Calculated properties

ordered Au₃In₀.₅Al₀.₅ (P4/mmm, tetragonal) (on the lattice of Pt6InAl) was studied in DFT-r2SCAN, where its electronic density of states near the Fermi level (within about 0.2 eV) equals 0.271 states/eV per atom.
the indium scandium oxide InSc₃O₆ (Cm, monoclinic) (on the lattice of InGa3O6) was studied in DFT-r2SCAN, where its calculated E_g^dir equals 4.479 eV.
ZnLi₂Br₂I₂ (P1, triclinic) was studied in PET-MAD-S 1.6 (machine-learned potential) (remark: without LO-TO splitting), where its top zone-centre optical mode equals 334 cm⁻¹.
moly disilicide (P6₄22, hexagonal) (on the lattice of TaSi2) was studied in DFT-PBEsol, where its strong-absorption edge at α = 10 × 10⁴ cm⁻¹ equals 1.017 eV, its reflectance at 589 nm equals 49.99 %, its index of refraction at 589 nm equals 4.556, its extinction coefficient at 589 nm equals 2.360, its index of refraction at 193 nm equals 1.806 and its extinction coefficient at 193 nm equals 3.733. Experimentally, unstrained MoSi2 (C11b, I4/mmm) has a refractive index of 5.212 (single crystal, at 1239.8 nm, along c, ellipsometry).
Within DFT-PBEsol, sigma-phase AlTa₂ (+1.2% biaxial strain in the (001) plane) is found to have a volume per atom of 17 A^3/atom.
intermetallic ZnOsPd₆ (P4/mmm, tetragonal) was studied in HSE03, where its electronic density of states near the Fermi level (within about 0.2 eV) equals 0.518 states/eV per atom.
Rh2O3(II)-type gallia was studied in DFT-r2SCAN, where its conduction-band effective mass equals 0.23 mₑ. As measured, Ga2O3 (beta, monoclinic, C2/m) has an electron mass of 0.28 m_e.
intermetallic MnFePtNi₅ (Amm2, orthorhombic) (+3% uniaxial strain along [100]) was studied in PET-OMat-S (machine-learned potential), where its volume per atom equals 12 A^3/atom.
intermetallic Fe₂Pd₈Ga (C2/m, monoclinic) was studied in BEEF-vdW, where its electronic density of states near the Fermi level (within about 0.4 eV) equals 0.729 states/eV per atom, its spin polarisation of the electronic states near the Fermi level equals -47.60 % and its maximum local spin moment equals 3.148 μ_B.
the scandium indium aluminum oxide ScInAl₂O₆ (Cm, monoclinic) (on the lattice of InGaAl2O6) was studied in DFT-PBEsol, where its lowest ω_opt(Γ) (< 0 if imaginary) equals 65.73 cm⁻¹, its average ε_∞ equals 4.081 and its directionally averaged long-wavelength refractive index equals 2.020.
the indium silver cobalt antimonide In₃Ag₂Co₂Sb₃ (P3m1, trigonal) was studied in HSE12s, where its electronic density of states near the Fermi level (within about 0.2 eV) equals 0.356 states/eV per atom.
Within DFT-HSE06, Ta3CoBi (P21/m) (on the lattice of Zr3CoBi) is found to have an electronic density of states near the Fermi level (within about 0.2 eV) of 0.457 states/eV per atom.
intermetallic TiMn₂In (P4/mmm, tetragonal) was studied in TM (remark: doubtful: it includes the strain energy of another functional's geometry), where its formation energy equals -0.1 eV atom⁻¹.
Within DFT-r2SCAN, ordered W₀.₇₅Mo₀.₂₅Si₂ (Cmmm, orthorhombic) (+1.2% biaxial strain in the (010) plane) is found to have a maximum first-shell Si–neighbour separation r_max of 2.654 Å and a (010) out-of-plane strain of -0.382 %.
Within B1WC, iron(III) oxide bromide (P2/c, monoclinic) is found to have a maximum local spin moment of 3.983 μ_B.
Within DFT-PBEsol, the hafnium titanium nitride HfTi₂N (Cmc2₁, orthorhombic) is found to have an electronic density of states near the Fermi level (within about 0.2 eV) of 0.706 states/eV per atom.